stannite copper zinc germanium sulfide in I-42m, no. 121, Co on the Zn site (CoZn), 1/4 substitution
functional: DD-PBE0
calculated widest gap near the Fermi level: 1.274 eV
calculated gap between filled and empty levels: 1.274 eV
net spin moment of the cell: 3 μB
largest spin moment on one atom: 2.357 μB
lab value: undoped Cu2ZnGeS4 (stannite, I-42m): band gap 2.25 eV (300 K, direct)

GeGa2Te4 in I-4
functional: MS1
hole mass (harmonic mean over directions): 0.422 m_e

Cd4SSe3 in Pmm2, no. 25, As on the S site (AsS), 1/4 substitution
functional: vdW-DF2
remark: doubtful: it includes the strain energy of another functional's geometry
substitution energy: 2.16 eV

Co2PtNi3Al6, (100) film, about 12 Å thick ({102} on the underlying tetragonal axes)
functional: DFT (PBEsol)
density of states within about 0.2 eV of the Fermi level: 0.518 states/eV per atom
spin polarisation near the Fermi level: 4.65 %
largest spin moment on one atom: 0.402 μB

Fe13Sn3 in Pm-3m
functional: DFT (PBEsol)
volume: 12.5 Å³ per atom

LaFe2PN in Cmcm, (100) surface, 7.5 Å film
functional: r2SCAN+rVV10
work function: 3.62 eV

Sc2TeSe in R3m, no. 160
functional: OFR2
remark: doubtful: it includes the strain energy of another functional's geometry
formation energy: -1.50 eV per atom

TaZrS4 in P2/m, no. 10, Sb on the S site (SbS) (next to 2 Ta and 1 Zr), 1/16 substitution
functional: HSE06+D3(BJ)
remark: doubtful: the average over energy may be far from the value at the Fermi level itself, and can even change the other way
density of states within about 0.4 eV of the Fermi level: 0.249 states/eV per atom

zinc tetracyanoborate in P-3m1, no. 164, atomically thin sheet, layer number N = 1
functional: r2SCAN+D3(BJ)
cleavage energy: 0.39 J/m²

MnNiN2 in I-42d, no. 122, Fe on the Ni site (FeNi), 1/8 substitution
functional: r2SCAN meta-GGA
lattice constant a: 4.263 Å
lattice constant c: 8.452 Å
mean distance from the doped site to its 4 nearest neighbours: 1.822 Å
change in volume per atom: -0.368 %

BaCu2Te2 in Pnma, no. 62, (010) surface plane, thickness t = 6.6 Å
functional: BEEF-vdW
remark: doubtful: it includes the strain energy of another functional's geometry
surface energy: 0.44 J/m²

La2SnSe5 in Pbam, no. 55, (100) surface plane, thickness t = 8.1 Å
functional: r2SCAN+SOC
calculated smallest direct gap: 0.708 eV

Mg2SiO4 in P-3m1
functional: r2SCAN meta-GGA
elastic constant C44: 84.76 GPa
Poisson's ratio (Hill average): 0.253
longitudinal speed of sound in a polycrystal: 8.373 km/s
transverse speed of sound in a polycrystal: 4.817 km/s
elastic Debye temperature: 729.1 K
lab value: Mg2SiO4 (Pnma): Poisson's ratio 0.238 (300 K, isotropic average from elastic moduli), transverse speed of sound 5.018 km/s (295 K, Voigt-Reuss-Hill average of measured elastic constants), Debye temperature 763 K (300 K, from elastic constants); Mg2SiO4 (forsterite, Pnma): longitudinal speed of sound 8.57 km/s (298 K, isotropic average from elastic moduli)

Ir2CoAl4 in R-3m, no. 166, neutral Ir on the Al site (IrAl) (13-fold site), supercell size: 28 atoms
functional: HSE06 hybrid DFT
density of states within about 0.4 eV of the Fermi level: 0.407 states/eV per atom

Ti5In4Al in P4/mmm, no. 123, (101) surface plane, thickness t = 5.8 Å
functional: DFT (PBEsol)
work function: 3.76 eV

Pd4Au3Sn in I4/mmm, (100) surface, 8.4 Å film
functional: r2SCAN meta-GGA
surface energy: 1.24 J/m²

TaTi3C4 in Cmmm, no. 65, neutral vacant C site (VC) (next to 1 Ta and 5 Ti), supercell size: 48 atoms
functional: MS-PBEl
density of states within about 0.4 eV of the Fermi level: 0.224 states/eV per atom

CoNi2, (001) film, about 12 Å thick ({111} on the underlying cubic axes), with Pt for the outermost Ni
functional: TASK
density of states within about 0.2 eV of the Fermi level: 0.900 states/eV per atom
spin polarisation near the Fermi level: -70.30 %
largest spin moment on one atom: 2.065 μB

double perovskite NaBa2O6I
functional: WC
bulk modulus: 85 GPa

Mn2Rh3Ge in P-3m1, no. 164, (11-20) surface plane, thickness t = 8.5 Å
functional: WC
density of states within about 0.2 eV of the Fermi level: 0.810 states/eV per atom
spin polarisation near the Fermi level: 24.11 %
largest spin moment on one atom: 4.083 μB

CsHg2InTe4 in I222, no. 23, neutral Hg self-interstitial (Hg_i), 32-atom supercell, elemental reference states
functional: r2SCAN meta-GGA
formation energy: 0.00 eV

NbW3Ni4Ge4 in Pm, no. 6
functional: r2SCAN meta-GGA
density of states within about 0.4 eV of the Fermi level: 0.433 states/eV per atom
energy of mixing from NbNiGe and WNiGe in the Pnma structure: -9.029 meV/atom

TaMn2B4 in Immm, P substituting for B (3-fold site), 1 in 20
functional: HSE06 hybrid DFT
density of states within about 0.4 eV of the Fermi level: 0.225 states/eV per atom
spin polarisation near the Fermi level: 12.42 %
net spin moment of the cell: 26.64 μB
largest spin moment on one atom: 2.932 μB

Ti2Sn in P63/mmc, no. 194, Mg on the Ti site (MgTi) (11-fold site), 1/24 substitution
functional: DFT (PBEsol)
density of states within about 0.4 eV of the Fermi level: 0.958 states/eV per atom

MnFe2Co in Pmm2, no. 25, (110) surface plane, thickness t = 10.2 Å
functional: HSE06 hybrid DFT
density of states within about 0.2 eV of the Fermi level: 0.258 states/eV per atom
largest spin moment on one atom: 4.111 μB

Mg3MnO4 in I4/mmm, no. 139, (100) surface plane, thickness t = 4.3 Å
functional: PBEsol+SOC
remark: not the ground state; doubtful: it includes the strain energy of another functional's geometry
surface energy: 0.89 J/m²

Ag3Ga2 in R-3, (10-11) surface, 12.0 Å film
functional: DFT (PBEsol)
work function: 4.36 eV

Mg3RuRh2Sn3 in P-62m, no. 189, (10-10) surface plane, thickness t = 13.0 Å
functional: HSE06 hybrid DFT
density of states within about 0.2 eV of the Fermi level: 0.389 states/eV per atom

DyAgSi in P-62m, no. 189
functional: HSE06 hybrid DFT
net magnetic moment: 1.68 μB per atom

CsKNa2Te2 in P-3m1
functional: HSE06 hybrid DFT
formation energy: -1.11 eV per atom

RbCuH2 in Fd-3m
functional: r2SCAN meta-GGA
formation energy: -0.14 eV per atom

ScAgGe in P-62m, (10-10) surface, 19.7 Å film
functional: DFT (PBEsol)
density of states within about 0.2 eV of the Fermi level: 0.336 states/eV per atom